ordered Hg0.5Zn0.5Se0.5Te0.5 [R3m, rhombohedral], -1% isotropic strain within the (10-10) plane / DFT (PBEsol) / volume 28.1 Å³/atom
FeSb2 [Pa-3, cubic] / DFT (PBEsol) / volume 20.4 Å³/atom; vs experimental value: FeSb2 (Pnnm): volume = 20.94 Å³/atom (diffraction)